Computed values

GeTi [No. 187] by HISS → computed band gap 0.0 eV
Cu₃S₂SbTe₂ [No. 35] by r2SCAN+D4 → computed band gap 0.0 eV
Se₅Tl₂ [No. 87] by DFT-r2SCAN → computed band gap 1.0 eV
mercury sulfide [No. 136] by DFT-HSE06 → computed band gap 0.5 eV; vs lab value: HgS (cinnabar (alpha), P3121): band gap = 2.1 eV (direct)
Ni3PdIn4 [Im-3m] by HSE12 → computed band gap 0.0 eV
Br₂CoF₂K₂ [No. 12], biaxial ε∥ = +1%, (001) plane by DFT-HSE06 (remark: doubtful: two programs disagree under PBEsol) → computed band gap 4.7 eV
AuNCO [Cmcm], on the lattice of AgNCO by PBE0 → computed band gap 2.4 eV
Ca₂LaO₆Ta [No. 148], pressurized to 5 GPa by DFT-HSE06 → computed band gap 5.4 eV
strontium metavanadate [No. 12], using the BaV₂O₆ cell parameters by DFT-HSE06 → computed band gap 4.5 eV
C₃VZr₂ [No. 164], using the Ta₂VC₃ cell parameters by WC → computed band gap 0.0 eV
Bi2Te3-type indium(III) telluride, +1.2% axial strain in the [0001] direction by HSEsol → computed band gap 0.0 eV; vs lab value: unstrained In2Te3 (sphalerite, F-43m): band gap = 1.04 eV
GaNbO4 [Pnc2] by DFT-PBEsol → computed band gap 3.1 eV
nickel gallium sulfide [No. 12] by optB86b-vdW (remark: doubtful: the gap is so narrow that the bands may be crossed or inverted) → computed band gap 0.1 eV; vs lab value: NiGa2S4 (P-3m1): band gap = 1.6 eV (0 K, indirect absorption edge against temperature)
Ag₂GeS₃ [No. 44] by DFT-PBEsol (remark: doubtful: it relaxed to a cell whose proportions differ from the given one's by over 8%) → computed band gap 0.0 eV; vs lab value: Ag2GeS3 (Cmc21): band gap = 1.98 eV (optical absorption edge)
CsLiS [No. 194] by DFT-HSE06 → computed band gap 3.3 eV
wurtzite gallium nitride by DD-r2SCANH → computed band gap 3.7 eV; vs lab value: band gap = 3.39 eV (300 K)